Computed values

Crystal; Space group; Case; Theory; Remark; top zone-centre optical mode [1/cm]; experiment
pyrite-type MgSe2; Pa-3; -; r²SCAN; without LO-TO splitting; 273; -
fluorite-type LuH2; Fm-3m; +3% shear strain between [001] and [110]; HSE06; without LO-TO splitting; 1230; unstrained LuH2 (Fm-3m): highest zone-centre phonon = 1200 cm⁻¹ (powder, Raman spectroscopy)
hexagonal BN; -; -1.5% strain applied along the [1-100] axis; r²SCAN+rVV10; without LO-TO splitting; 1415; unstrained BN (hexagonal, AA' stacking, P63/mmc): highest zone-centre phonon = 1366 cm⁻¹ (Raman spectroscopy)
2H-Au; -; -; HSE06; without LO-TO splitting; 143; -
Ba2 Br5; Ibam; -2.25% biaxial strain in (001), no Poisson relaxation; r²SCAN; without LO-TO splitting; 153; -
Mo1 Se8 Ti1 W2; Pmm2; applied [010]–[100] shear of +0.75%; r²SCAN+rVV10; without LO-TO splitting; 333; -
Mo2 Nb1 Si6; C222; biaxially strained by -1% in the (001) plane; SevenNet-0 (machine-learned potential); without LO-TO splitting; 366; -
Al1 Hg2 I4 In1; P1; biaxially strained by +0.75% in the (001) plane; HSE06; without LO-TO splitting; 337; -
As1 In1 S4 Zn1; Imma; -; PBEsol; without LO-TO splitting; 351; -
BaYAgS3; Cmcm; -; LDA; without LO-TO splitting; 298; -
L12 MnZn3; Pm-3m; -; r²SCAN; "not the ground state; without LO-TO splitting"; 228; -
Ag1 B1 S2; C2/c; -; PET-OMat-S+D3(BJ) (machine-learned potential); without LO-TO splitting; 799; -
Ge1 Ti1 V1; I4/mmm; under uniaxial strain of +1% in the [100] direction, other dimensions fixed; PBEsol; without LO-TO splitting; 320; -
D023 Pd3In; -; -; MACE-MPA-0 (machine-learned potential); without LO-TO splitting; 179; -
Ba2AlTaO6; Fm-3m; at 8 GPa; r²SCAN; without LO-TO splitting; 826; -
Ge2 O8 Ti1 Zr1; Immm; -; PBEsol; without LO-TO splitting; 805; -
LiO; P42/mnm; +1.6% uniaxial strain along [100]; HSE06; without LO-TO splitting; 941; unstrained LiO (P63/mmc): highest zone-centre phonon = 788 cm⁻¹ (powder, Raman)
Ge2 Sn1 Te2 Ti1; P4mm; -; PBEsol; without LO-TO splitting; 217; -
Ga2 Te3; I4_1md; biaxially strained by -0.75% in the (001) plane; r²SCAN; without LO-TO splitting; 256; -
Al1 As1 Ga2 Sb2; I-4m2; under uniaxial strain of -3% in the [110] direction, other dimensions fixed; PET-OMat-S (machine-learned potential); without LO-TO splitting; 252; -
Hf1 Si1 Ti1; P4/nmm; +2.4% strain applied along the [110] axis; HSE06; without LO-TO splitting; 362; -
Co1 Ru5 Ta2; I4/mmm; under an applied pressure of 1.5 GPa; MACE-MPA-0 (machine-learned potential); without LO-TO splitting; 234; -
F6 Hg1 Na1 Rb2; Fm-3m; lattice fixed to that of Rb2NaZnF6; PET-MAD-S 1.6 (machine-learned potential); without LO-TO splitting; 569; -
Ba1 O9 Si4; C2; lattice fixed to that of PbSi4O9; r²SCAN; without LO-TO splitting; 1061; -